DFT results

LuMgSn2 in P4/nmm, #129 by HSE06 => enthalpy of formation -0.44 eV atom⁻¹
In3AlP2Sb2 in P3m1, #156, in the In3AlAs2Sb2 lattice by r2SCAN0 => calculated minimum direct band gap 0.701 eV
WPd3 in Pm-3m, #221 by PBEsol+DMFT => calculated band gap 0.00 eV
Hf6ZrTiAs2 in P4/mmm by r2SCAN+D3(BJ) => enthalpy of formation 0.09 eV atom⁻¹
LaHfBiO6 in P312 by HSE06 => calculated band gap 3.59 eV
Hf2RuPdAs2 in I-42d, #122 by PET-MAD-S 1.6 (machine-learned potential) => bulk modulus K 167 GPa
NbMo6 in R-3m, #166 by TPSS => N(E) within ~0.2 eV of EF 0.522 states/eV per atom
YNiS3 in Pnma, -1% biaxial strain in the (001) plane by PBEsol => N(E) within ~0.4 eV of EF 0.480 states/eV per atom, E_strain 0.633 meV per atom, mean biaxial stress (tension positive) -0.415 GPa
β-GeS2 by HSE06 => calculated band gap 3.53 eV [observed: GeS2 (phase not stated): band gap = 3.4 eV]
LaOsAl4 in Pmma by PET-OMat-S (machine-learned potential) => modulus of rigidity (Hill average) 52.08 GPa, aggregate Young's modulus Y (VRH) 130.7 GPa, VRH Poisson's ratio 0.255, vL (polycrystal) 5.065 km s⁻¹, aggregate shear-wave velocity VS 2.905 km s⁻¹, elastic Debye temperature θD 356.3 K
TaS2 in R-3m, #166, 4 GPa by MGGAC => R(589 nm) 38.99 %, optical constant n at 589 nm 2.071, extinction coefficient at 589 nm 2.037, optical constant n at 193 nm 2.788, extinction coefficient at 193 nm 1.610
ZrRhPdAg in Pmmm, #47, in the ZrRhPdCu lattice by HSE06 => calculated band gap 0.00 eV
MnCo5Ga2 in I4/mmm, #139, under biaxial strain of +2% in the (110) plane, other dimensions fixed by r²SCAN => N(E) within ~0.2 eV of EF 0.350 states/eV per atom, spin polarization near EF 12.62 %, highest spin moment of any atom 3.365 μB
Hf5TaGeC3 in P3m1 by MACE-MPA-0 (machine-learned potential) => volume 16.1 Å³/atom
CuAu-ordered InGaP2, (001) plane strained biaxially by +1.2% by PBEsol => volume 22.9 Å³/atom
Mn6S4SeTe in Cm, #8 by PBEsol (remark: not the ground state) => volume 22.2 Å³/atom
BaSrBiSbO6 in F-43m, #216 by AM05 => enthalpy of formation -1.93 eV atom⁻¹
Sc3SnN2 in P63/mmc, #194 by PBEsol => bulk modulus K 138 GPa
HfWSi2C4 in P3m1, P3m1 order with 30% unlike pairs by LAK (remark: doubtful: it includes the strain energy of another functional's geometry) => energy relative to the P3m1 ordering with 20% unlike pairs 21.34 meV per atom
MgAlGaHfO6 in R3 by PBEsol => bulk modulus K 188 GPa
infinite-layer SrCuO2, (100) plane strained biaxially by -3.6% by r²SCAN => cell length c 3.324 Å, ρ_calc 6.065 g/cm³, mean nearest-neighbor separation 2.070 Å, d_min(Sr–first shell) 2.512 Å, d_max from Sr to its first coordination shell 2.603 Å, lattice strain Δd/d0 of the (100) planes 2.557 % [observed: unstrained SrCuO2 (Cmcm): density = 5.32 g/cm³ (single crystal, X-ray density); unstrained SrCuO2 (P4/mmm): a = 3.928, c = 3.433 Å]
Mn5Os in Amm2, #38 by MACE-MPA-0 (machine-learned potential) => enthalpy of formation -0.05 eV atom⁻¹
TaZnGa2 in P4/mmm, #123 by RPA@r2SCAN => enthalpy of formation -0.10 eV atom⁻¹
Sc2CoAl4Ge2 in I4/mmm, -1.2% biaxial strain in the (100) plane by r2SCAN+SOC => N(E) within ~0.2 eV of EF 0.238 states/eV per atom
LaLuGeN2O2 in P3m1 by MS-PBEl => enthalpy of formation -1.67 eV atom⁻¹
Ti2Mo5Co in Pmmm by PET-OMat-S (machine-learned potential) => bulk modulus K 207 GPa
LaSe2 in P4/nmm, #129 by PBEsol => a-axis lattice constant 4.170 Å, cell length c 8.540 Å, ρ_calc 6.637 g/cm³, mean nearest-neighbor separation 3.013 Å
Sr2ZrTaO6 in Fm-3m, #225, uniaxial strain ∥ [110]: -1.5% by HSE06 => calculated band gap 0.00 eV
Pt8Al in I4/mmm, -1% uniaxial strain along [001] by SevenNet-0 (machine-learned potential) => E_strain 0.237 meV per atom, σ_uniaxial (tensile > 0) -0.505 GPa
Sc4Bi3Se in Cmmm, #65, chemically ordered, Cmmm by r²SCAN => N(E) within ~0.4 eV of EF 0.397 states/eV per atom
Pb2SnTiO6 in Fm-3m, +2.25% biaxial strain in the (001) plane, other dimensions held by HSE06 => calculated band gap 3.47 eV
Zn2TiSe4 in I-42m, #121 by PBEsol => calculated minimum direct band gap 1.323 eV